Calculated properties

According to r2SCAN, CrTiC2 (space group #166) has a max. atomic moment of 1.77 μB, a net magnetization of 0.55 T, a spin polarization ratio at the Fermi energy (absolute value) of 70 % and an energy change from FM to the most stable non-FM ordering of 10 meV per magnetic atom.
At the r2SCAN level, AlGaGeO5 (space group #9) shows a hole effective mass in the heaviest direction of 5.02 m₀, a separation ΔE between the top valence band and the next lower band at the hole band edge of 0.27 eV, a smallest vertical gap to the next band up among states near the conduction band edge of 2.61 eV and a smallest separation ΔE_min to the next band for near-edge hole states of 0.00 eV.
According to r²SCAN+rVV10, PoO(OH)F (space group P212121) has a formation energy per atom of -1.4 eV/atom.
According to r2SCAN, CrAgSe2 (space group #160) has a max. atomic moment of 2.93 μB, a net magnetization of 0.00 T and an energy change from FM to the most stable non-FM ordering of -2 meV per magnetic atom. Measurements on it find an ordered moment of 2.55 μB (for Cr, powder neutron diffraction) and a saturation moment per atom of 0.7 μB (hexagonal delafossite-type, polar R3m, single crystal, in a saturating field, pulsed-field magnetization).
According to r2SCAN, trigonal Ga2FeS4 has a formation energy per atom of -0.7 eV/atom.
At the LDA level, Ca3RuC4N4 (space group #2) shows a calculated direct band gap of 0.74 eV.
According to r2SCAN, WNH3O3 (space group #8) has a volume per atom of 10 A^3/atom.
At the r2SCAN level, Zn(HCO2)2 (space group #44) shows a calculated band gap Eg of 3.8 eV.
At the r2SCAN level, Pt2As3P (space group R-3) (remark: without LO-TO splitting) shows a highest phonon wavenumber at q = 0 (without LO–TO splitting) of 425 1/cm.
At the r2SCAN level, O3-NaScO2 (space group R-3m) shows a highest Γ-point phonon frequency without LO–TO splitting of 542 1/cm, a position of the strongest Raman peak between 120 and 400 cm⁻¹ of 388 1/cm, a Raman efficiency of the most intense line between 120 and 400 cm⁻¹ of 135.8 10⁻⁹ per cm and steradian, a total Raman scattering efficiency in the 120–400 cm⁻¹ range (excluding LO modes) of 135.8 10⁻⁹ per cm and steradian and a Raman area ratio A_peak/A_total (strongest peak within 120–400 cm⁻¹ over full spectrum) of 81 %.
According to r²SCAN with independent particles and vdW-DF3-opt2's gap, Sn2SeS (space group #31) has an ε∞ (IPA) of 16.98 and a polarization anisotropy of the absorption onset of 0.36 eV.
At the r2SCAN level, PbSnTa2S4 (space group P-3m1) shows a net magnetization of 0.0 μB per atom.
According to r2SCAN, ThPb3 (space group Pm-3m) has a net magnetization of 0.0 μB per atom.
According to PBE, BiPdZr (space group #216) has a net magnetization of 0.0 μB per atom.
According to r²SCAN+U, NiZnF6 (space group #149) has a G of 40 GPa and a Young's modulus E of 104 GPa.
According to r2SCAN, Y2Ru3Ge5 (space group Ibam) has a density of 8.00 g/cm^3, a formation energy ΔEcp relative to the most competing phases of -38 meV/atom, a cohesive energy (E_coh) of 5.33 eV/atom and a Fermi-level density of states of 0.15 per eV per atom.
According to r²SCAN+rVV10, with polar phonons by Feynman's polaron, NaCaP (space group P-62m) has an electron large-polaron effective mass of 0.411 m₀.
According to HSE06, Bi2S2BrCl (space group #156) has a calculated direct band gap of 2.29 eV.
At the G0W0 with spin-orbit coupling level, Cs2SiTe4 (space group #12) shows a calculated band gap Eg of 2.5 eV.
According to r²SCAN+rVV10, MgAl2S4 (space group I-4) has a net magnetization of 0.0 μB per atom.
According to r2SCAN, Mo7V (space group #229) has a density of 9.77 g/cm^3, a formation energy ΔEcp relative to the most competing phases of 5 meV/atom, a cohesive energy (E_coh) of 5.56 eV/atom and a Fermi-level density of states of 0.51 per eV per atom.
At the r2SCAN level, Nb4CuBe (space group P4/mcc) shows a net magnetization of 0.0 μB per atom.
At the r2SCAN level, Li2HgGeSe4 (space group Pmn21) shows a calculated band gap Eg of 1.5 eV. When it is measured, the band gap is 2.27 eV (orthorhombic).
At the a thermal average over PBEsol's bands (fitted to HSE06's) level, AgKO (space group #139) (carriers: holes) shows a hole conductivity effective mass (HSE06 bands) of 3.846 m₀.